Formula & Space group & System & Theory & Remark & Result & experiment \\
\hline
orthorhombic vanadium monoboride (VB) & Pnma & neutral vanadium monovacancy, 32 atoms per supercell & r²SCAN & - & mean outward relaxation of the nearest neighbours around the defect -0.020 angstrom; maximum host-atom displacement 0.068 angstrom & - \\
tetragonal HfTi$_2$Zn$_3$ (101) & P4/mmm & film thickness 12.0 Å & r²SCAN & - & average distance from each atom to its closest neighbor 2.701 angstrom; slab thickness between the outermost nuclei 11.15 angstrom; shortest interatomic distance 2.622 angstrom & - \\
Sc2Zr2O7 & C2/m & - & optB88-vdW & - & calculated minimum direct band gap 4.239 eV & - \\
LiFeSn2O6 & R3 & - & LDA+U & - & harmonic average of the effective mass of holes over crystal directions 1.833 m_0; maximum local spin moment 4.143 Bohr magnetons & - \\
Ir3RhAl4 & I4/mmm & Pb substituting for Al, 1 in 16 & GGA-PBEsol & - & electronic DOS in a window of about ±0.4 eV centered on the Fermi energy 0.257 states/eV per atom & - \\
tetragonal LaGa$_3$Al (100) & I4mm & film thickness 9.0 Å & HSEsol & - & calculated energy gap 0.0 eV & - \\
monoclinic Ti$_{10}$PdPt & C2/m & - & r2SCAN-L & doubtful: it includes the strain energy of another functional's geometry & energy relative to the composition-weighted average of Ti$_5$Pd and Ti$_5$Pt in their Cmmm forms -2.082 meV per atom & - \\
monoclinic ordered In$_{0.8}$Ga$_{0.2}$P$_{0.2}$Sb$_{0.8}$ & Cm & neutral antimony on the indium site (site 1 of 4), 30 atoms per supercell & HSE & - & calculated largest E$_g$ near the Fermi energy 0.680 eV; calculated ε(lowest unoccupied) − ε(highest occupied) 0.680 eV & - \\
pyrochlore indium germanate & - & substitutional mercury impurity at the indium site, 1-in-8 replacement & GGA-PBEsol & - & total spin magnetic moment of the cell 1 Bohr magnetons; maximum local spin moment 0.107 Bohr magnetons & - \\
CrClBr2 & C2/m & sheet, 1 layer & r2SCAN+rVV10 & - & E$_{form}$ -1.3 eV per atom & - \\
orthorhombic K$_2$LiAlP$_2$ & Ibam & substitutional cadmium impurity at the lithium site, 1-in-4 replacement & r²SCAN & - & calculated largest E$_g$ near the Fermi energy 1.699 eV; calculated ε(lowest unoccupied) − ε(highest occupied) 0.000 eV & - \\
tetragonal K$_2$TeI$_4$ & I4/mmm & - & GGA-PBEsol & - & average volume per atom 43 Å³ per atom & - \\
trigonal Rh$_3$Zn$_2$Sb (11-20) & P-3m1 & film thickness 4.3 Å & r²SCAN & - & average distance from each atom to its closest neighbor 2.592 angstrom; slab thickness between the outermost nuclei 2.658 angstrom; shortest interatomic distance 2.564 angstrom & - \\
γ-silver tungstate & - & - & r²SCAN & - & E$_{form}$ -1.4 eV per atom & Ag2WO4 (phase not stated): formation enthalpy = -221.2 kcal/mol, or -1.37 eV/atom (298 K) \\
tetragonal TiNb$_4$Ge$_3$ (100) & I4/mcm & film thickness 10.1 Å & GGA-PBEsol & - & γ$_{surf}$ 2.6 J m-2 & - \\
tetragonal Sc$_2$Rh$_4$ZnAgB & I4mm & - & MACE-MPA-0 (machine-learned potential) & - & Voigt–Reuss–Hill shear modulus 43.52 GPa; aggregate Young's modulus Y (VRH) 118.8 GPa; maximum phonon frequency at Γ (simulation cell) 515.3 cm-1; energy relative to the composition-weighted average of Sc$_2$Rh$_4$Zn$_2$B and Sc$_2$Rh$_4$Ag$_2$B in their I4/mmm forms 3.594 meV per atom; Voigt-Reuss-Hill Poisson ratio ν$_{VRH}$ 0.365; polycrystalline longitudinal elastic wave velocity v$_l$ 4.906 km s⁻¹ & - \\
tetragonal TiPd$_2$Zn$_3$ & P4mm & - & GGA-PBEsol & - & electronic DOS in a window of about ±0.4 eV centered on the Fermi energy 0.563 states/eV per atom; spin polarization near the Fermi level 2.48 %; maximum local spin moment 0.344 Bohr magnetons & - \\
alpha-SnSe & Pnma & sheet, 1 layer & MS2 & - & conduction band minimum below the vacuum level 3.3 eV & SnSe (orthorhombic (GeS-type, Pnma)): electron affinity = 4.03 eV ((100) face, photoemission plus optical absorption) \\
Rb2NaRuF6 & Fm-3m & (110) surface, 12.0 Å film & HSE & - & magnetic moment 0.1 Bohr magnetons per atom & - \\
tetragonal CdIn$_2$GeN$_4$ & I-42m & neutral cadmium monovacancy, 32-atom cell, chemical potentials of the pure elements & HSE & doubtful: it includes the strain energy of another functional's geometry & formation energy 3.6 eV & - \\
tetragonal La$_2$Ni$_2$In & P4/mbm & - & r²SCAN & - & electronic DOS in a window of about ±0.2 eV centered on the Fermi energy 0.662 states/eV per atom & - \\
monoclinic ordered Hf$_{0.5}$Zr$_{0.5}$STe & C2/m & - & optB88-vdW & - & calculated energy gap 0.0 eV & - \\
tetragonal RhCu$_5$ & P4/mmm & - & vdW-DF3-opt1 & - & electronic DOS in a window of about ±0.2 eV centered on the Fermi energy 0.676 states/eV per atom & - \\
HfZrMoN3 & P-6m2 & Nb substituting for Zr (site 1 of 2), 1 in 8 & r²SCAN & - & electronic DOS in a window of about ±0.4 eV centered on the Fermi energy 0.497 states/eV per atom & - \\